| crystal | symmetry | case | method | remark | result | experiment |
|---|---|---|---|---|---|---|
| Ca2ZrO4 | Pbam | (0 1 0)-oriented surface, film thickness 19.6 Å | r²SCAN+D3(BJ)-ATM | - | computed Eg^dir 3.935 eV | - |
| CdSnCl6 | R-3 | - | HSE12 | - | computed Eg^dir 3.730 eV | - |
| strontium iodide | R-3m | two-dimensional (2D) nanosheet, 1L | GW (G0W0 from r²SCAN) | - | computed Eg^dir 7.494 eV | - |
| RbCaCO3F | P-6m2 | (11-20)-oriented surface, film thickness 12.8 Å | HSE12 | - | computed Eg^dir 5.873 eV | - |
| TaNbO5 | P21/m | (0 1 0)-oriented surface, film thickness 9.6 Å | vdW-DF-cx | - | computed Eg^dir 2.099 eV | - |
| Al6P5Sb | C2 | - | r²SCAN | - | computed Eg^dir 1.484 eV | - |
| silicon | C2/m | - | HSE06 | - | computed Eg^dir 1.184 eV | Si (phase not stated): smallest direct gap = 3.4 eV (4.2 K, at the Γ point) |
| CdSe | Pmmn | (100) surface, 6.5 Å film | HISS | - | computed Eg^dir 2.648 eV | bulk CdSe (P63mc): band gap = 1.7 eV (bulk) |
| MgCdZn2Se4 | Cm | - | HSE06 | - | computed Eg^dir 2.244 eV; hole effective mass mh* harmonically averaged over directions 0.372 mₑ | - |
| YAgOSe | R-3m | (11-20)-oriented surface, film thickness 5.9 Å | HISS | doubtful: the cells may differ in a second way, such as a distortion that only some of them made, so their differences needn't come from the stated change | computed Eg^dir 2.703 eV | - |
| hafnium oxide | Pbcn | (0 0 1)-oriented surface, film thickness 10.4 Å | r²SCAN+D3(BJ) | - | computed Eg^dir 4.161 eV | bulk HfO2 (monoclinic, P21/c): smallest direct gap = 5.61 eV (powder, 300 K, diffuse reflectance) |
| CuSiAsS | R3m | (11-20)-oriented surface, film thickness 3.8 Å | HSE06 | - | computed Eg^dir 2.012 eV | - |
| PbBiO2F | P21/m | - | MS-B86bl | - | computed Eg^dir 2.611 eV | - |
| silicon monotelluride | Cmc21 | - | HSE06+D3 | - | computed Eg^dir 1.111 eV | - |
| Ag2HgGeS3Te | Cm | - | r²SCAN+D3(BJ) | - | computed Eg^dir 0.353 eV | - |
| Pb2HgS3 | C2/m | (0 1 0)-oriented surface, film thickness 14.8 Å | PBEsol | - | computed Eg^dir 0.627 eV | - |
| In2Ga2BAs5 | R3m | (11-20) surface, 6.0 Å film | HSE06 | - | computed Eg^dir 0.692 eV | - |
| PbSbO2I | Cmcm | (100) surface, 11.5 Å film | r²SCAN | - | computed Eg^dir 1.774 eV | bulk PbSbO2I (alloy, I4/mmm): band gap = 2.48 eV (UV/Vis diffuse reflectance) |
| MgBe2P2 | P-3m1 | (11-20) surface, 12.7 Å film | HSEsol | - | computed Eg^dir 1.639 eV | - |
| diphosphorus trisulfide | Pmn21 | two-dimensional (2D) nanosheet, 1L | rVV10 | - | computed Eg^dir 2.490 eV | - |
| PtTe | - | (101)-oriented film, roughly 14 Å in thickness, outermost Te sites occupied by S | HSE06 | - | computed Eg^dir 1.267 eV | - |
| Cd2ZnS2Te | P3m1 | - | HSE03+SOC | doubtful: the gap is so narrow that the bands may be crossed or inverted | computed Eg^dir 0.057 eV | - |
| IrSiTe | P21/c | (0 1 0)-oriented surface, film thickness 9.4 Å | HSE06 | - | computed Eg^dir 0.537 eV | - |
| gallium vanadate | Cmcm | (1 1 0)-oriented surface, film thickness 9.2 Å | r²SCAN | - | computed Eg^dir 0.621 eV | - |